Computed values

compound  space group  system  experiment  functional  remark  result
rhombohedral Ru$_2$AgCu$_4$  R3m, No. 160  -  -  DFT (r2SCAN)  -  crystal density 10.22 g/cm3; ⟨d$_{NN}$⟩ 2.566 angstrom; a-axis length 2.642 angstrom; length of lattice vector c 45.48 angstrom; Ru-site bond length averaged over the 12 nearest neighbours 2.667 angstrom
rhombohedral Al$_6$Si$_5$  R$\bar{3}$c, No. 167  lattice fixed to that of Al$_6$Ge$_5$  -  r²SCAN+D3(BJ)  -  computed minimum direct band gap 0.980 eV
PbSn4S2Te3  I4/mmm  -  -  hybrid DFT (HSE06)  -  formation energy from the elements -0.27 eV atom⁻¹
AsS2  P42nm  -  -  r²SCAN+D3(BJ)  -  crystal density 2.711 g/cm3; ⟨d$_{NN}$⟩ 2.138 angstrom; a-axis length 13.96 angstrom; length of lattice vector c 3.497 angstrom; As-site bond length averaged over the 2 nearest neighbours 2.229 angstrom
monoclinic ruthenium(VIII) oxide (RuO$_4$)  C2/c, No. 15  uniaxial strain ε = +0.75% along [100]  -  HSE06+D3(BJ)  -  computed electronic band gap 3.50 eV
monoclinic benzene (C6H6)  P21/c  at 0.5 GPa  -  HSE06+D3  doubtful: two programs disagree under rVV10  a-axis length 5.533 angstrom; length of lattice vector c 7.703 angstrom; ΔV/V -4.821 %
triclinic SrCu$_2$BiF$_8$  P$\bar{1}$, No. 2  -  -  SevenNet-l3i5 (machine-learned potential)  -  bulk modulus B 47 GPa
tetragonal Ag$_2$LiSbSe$_4$  I$\bar{4}$2m, No. 121  -  -  DFT-PBEsol  -  computed electronic band gap 0.00 eV
tetragonal TaCoNiGa  P$\bar{4}$2m, No. 111  -  -  DFT-PBEsol  -  crystal density 11.98 g/cm3; ⟨d$_{NN}$⟩ 2.545 angstrom; a-axis length 5.781 angstrom; length of lattice vector c 6.112 angstrom
tetragonal indium orthovanadate (InVO$_4$)  I4$_1$/a, No. 88  -  InVO4 (Cmcm): volume = 13.53 Å³/atom (diffraction)  hybrid DFT (HSE06)  -  mean atomic volume 11.0 Å3/atom
tetragonal Pd$_5$Au  P4/mmm, No. 123  -  -  WC  -  electronic density of states near the Fermi level (within about 0.2 eV) 1.765 states/eV per atom
orthorhombic AuGe$_4$  Ccce, No. 68  (010) in-plane biaxial strain of +1.2%  -  DFT (r2SCAN)  -  electronic density of states near the Fermi level (within about 0.2 eV) 0.375 states/eV per atom
Ga2Zn2YLa  P-3m1  constrained to the SrYZn2Ga2 lattice  -  DFT-PBEsol  -  electronic density of states near the Fermi level (within about 0.2 eV) 0.546 states/eV per atom
hexagonal Cr$_4$NiGaC$_2$  P$\bar{6}$m2, No. 187  -  -  r²SCAN+rVV10  -  electronic density of states near the Fermi level (within about 0.2 eV) 0.957 states/eV per atom
tetragonal In$_2$BiAs  P$\bar{4}$m2, No. 115  lattice fixed to that of In$_2$BiSb  -  DFT (LDA)  -  c$_{44}$ 22.30 GPa; Poisson's ratio (Voigt–Reuss–Hill average) 0.241; longitudinal sound speed in the polycrystalline material 2.999 km s⁻¹; transverse sound velocity v$_t$ of the polycrystalline aggregate 1.752 km s⁻¹; Debye temperature from elastic constants 175.9 K
cubic helium (He)  Fm$\bar{3}$m, No. 225  -  -  DD-r²SCANH  -  computed electronic band gap 28.54 eV
monoclinic CaCr$_2$S$_4$  P2/m, No. 10  ferromagnetic alignment  -  hybrid DFT (HSE06)  -  maximum spin magnetic moment on a single atom 3.053 μ_B
monoclinic C$_4$H$_{12}$CuN$_2$O$_4$  P2$_1$/c, No. 14  -  -  optB86b-vdW+U  doubtful  reciprocal of the direction-averaged inverse hole effective mass 5.944 m_0
CaCdOS  P63mc  +1% uniaxial strain along [0001]  -  MN12-SX  -  computed minimum direct band gap 2.651 eV
trigonal Ta$_3$NbW$_2$C$_3$  P3m1, No. 156  ordered P3m1 structure with 0% unlike-atom pairs  -  PBEsol+DMFT  -  largest long-lived d-shell local moment in the paramagnetic state 0.067 μ_B; maximum instantaneous local moment of a d shell 1.680 μ_B; quasiparticle mass renormalization 1.013
B2 ScRu  Pm-3m  -  -  rSCAN  -  computed electronic band gap 0.00 eV
hexagonal zirconium mononitride (ZrN)  P$\bar{6}$2m, No. 189  -  ZrN (Fm-3m): Poisson's ratio = 0.25  DFT (r2SCAN)  -  c$_{33}$ 455.3 GPa; c$_{44}$ 100.6 GPa; Poisson's ratio (Voigt–Reuss–Hill average) 0.366
cubic Mn$_3$Ge  Pm$\bar{3}$m, No. 221  uniaxial strain ε = -3% along [001]  -  DFT (r2SCAN)  doubtful  energy difference ΔE with respect to the unstrained lattice 5.829 meV/atom; uniaxial tensile stress (negative in compression) -3.904 GPa
orthorhombic cadmium orthogermanate (Cd$_2$GeO$_4$)  Pbam, No. 55  lattice fixed to that of Cd$_2$SnO$_4$  -  DFT (r2SCAN)  -  G$_{Hill}$ 39.81 GPa; Hill-averaged Young's modulus 105.9 GPa; Poisson's ratio (Voigt–Reuss–Hill average) 0.330; longitudinal sound speed in the polycrystalline material 4.843 km s⁻¹; transverse sound velocity v$_t$ of the polycrystalline aggregate 2.439 km s⁻¹
MgCdB4  Pmmm  -  -  r²SCAN-L  -  electronic density of states near the Fermi level (within about 0.4 eV) 0.203 states/eV per atom
monoclinic HgZnSe$_2$  Cm, No. 8  uniaxial strain ε = -0.75% along [11$\bar{2}$0]  -  hybrid DFT (HSE06)  -  a-axis length 7.228 angstrom; lattice constant b 4.197 angstrom; length of lattice vector c 7.305 angstrom; crystal density 6.725 g/cm3; ⟨d$_{NN}$⟩ 2.519 angstrom; shortest Se nearest-neighbour distance 2.459 angstrom
tetragonal La$_2$Ir$_4$GeSi$_3$  P$\bar{4}$m2, No. 115  -  -  LAK  -  computed electronic band gap 0.00 eV
monoclinic C$_2$H$_4$N$_2$O$_2$  P2$_1$/c, No. 14  under an applied pressure of 6 GPa  -  HLE17  doubtful  reciprocal of the direction-averaged inverse hole effective mass 2.893 m_0
Mg6GeO8  Fm-3m  -1.6% biaxial strain in the (001) plane  -  DFT-PBEsol  -  mean atomic volume 9.7 Å3/atom
trigonal LaGdGeN$_2$O$_2$  P3m1, No. 156  -  -  DFT (r2SCAN)  -  reciprocal of the direction-averaged inverse hole effective mass 2.539 m_0; maximum spin magnetic moment on a single atom 6.754 μ_B
monoclinic Mo$_6$MnFeAl$_4$C$_4$  Cm, No. 8  +2.4% axial strain along [010] at fixed cross-section  -  DFT (r2SCAN)  -  computed electronic band gap 0.00 eV
Ba2Sr2TiGeS8  Pm  -  -  hybrid DFT (HSE06)  -  computed minimum direct band gap 3.320 eV